{"formula": "K6O2S", "sg": "No. 162", "case": "at 1.5 GPa", "xc": "SG4", "volume per atom [Å³/atom]": 28.2}
{"formula": "1T-silicon ditelluride", "case": "uniaxial [11-20] strain of +2%", "xc": "DFT-LDA", "volume per atom [Å³/atom]": 26.4}
{"formula": "Pd2P", "sg": "Fm-3m", "xc": "DFT-LDA", "volume per atom [Å³/atom]": 14.7}
{"formula": "Al2B3N5", "sg": "No. 160", "case": "(0001)-plane biaxial strain: -0.75%", "xc": "r²SCAN+D3(BJ)", "volume per atom [Å³/atom]": 7.5}
{"formula": "Fe2SrF6", "sg": "No. 162", "xc": "DFT (PBEsol)", "volume per atom [Å³/atom]": 14.2}
{"formula": "stannite-type CdCu2SiTe4", "xc": "r2SCAN meta-GGA", "volume per atom [Å³/atom]": 28.0}
{"formula": "silicon carbide", "sg": "No. 44", "case": "(010)-plane biaxial strain: +0.75%", "xc": "GFN1-xTB (tight binding)", "volume per atom [Å³/atom]": 11.7, "expt.": "unstrained SiC (R3m): volume 10.35 Å³/atom (diffraction)"}
{"formula": "Ba3Sr3As4P2", "sg": "P-62m", "xc": "DFT-LDA", "volume per atom [Å³/atom]": 30.8}
{"formula": "chalcopyrite CuBS2", "case": "(100)-plane biaxial strain: +0.75%", "xc": "WC", "volume per atom [Å³/atom]": 14.0}
{"formula": "Ga5InP3Sb3", "sg": "No. 156", "xc": "MACE-MPA-0 (machine-learned potential)", "volume per atom [Å³/atom]": 26.3}
{"formula": "VTa2", "sg": "I4/mmm", "xc": "r2SCAN meta-GGA", "volume per atom [Å³/atom]": 16.5}
{"formula": "ZrMgK2S4", "sg": "No. 10", "xc": "r2SCAN meta-GGA", "volume per atom [Å³/atom]": 23.1}
{"formula": "InAl5As6", "sg": "No. 162", "case": "uniaxial [1-100] strain of -2%", "xc": "BEEF-vdW", "volume per atom [Å³/atom]": 19.6}
{"formula": "15R-zinc sulphide", "case": "uniaxial [1-100] strain of -1.5%", "xc": "r2SCAN meta-GGA", "volume per atom [Å³/atom]": 19.5, "expt.": "unstrained ZnS (15-layer polytype, R3m): volume 19.85 Å³/atom (diffraction)"}
{"formula": "Ga2BAs3", "sg": "P3m1", "xc": "DFT-LDA", "volume per atom [Å³/atom]": 19.1}
{"formula": "Mg3Zn3Se5Te", "sg": "No. 156", "xc": "r2SCAN meta-GGA", "volume per atom [Å³/atom]": 25.5}
{"formula": "Sc2SiTe", "sg": "R-3m", "xc": "DFT (PBEsol)", "volume per atom [Å³/atom]": 22.2}
{"formula": "BiTaGa2O8", "sg": "No. 65", "xc": "r2SCAN meta-GGA", "volume per atom [Å³/atom]": 11.3}
{"formula": "GaYLi2Te4", "sg": "No. 82", "xc": "DFT-LDA", "volume per atom [Å³/atom]": 31.4}
{"formula": "TiZrHf2O8", "sg": "No. 44", "xc": "DFT (PBEsol)", "volume per atom [Å³/atom]": 11.9}
{"formula": "GaZnSrBa", "sg": "No. 160", "xc": "DFT-LDA", "volume per atom [Å³/atom]": 32.6}
{"formula": "AgCa5", "sg": "No. 123", "xc": "HSE06 hybrid DFT", "volume per atom [Å³/atom]": 37.7}
{"formula": "Mo5Ti3", "sg": "No. 65", "xc": "EAM (force field)", "volume per atom [Å³/atom]": 16.2}
{"formula": "B7N6Sb", "sg": "No. 160", "xc": "GFN1-xTB (tight binding)", "volume per atom [Å³/atom]": 7.6}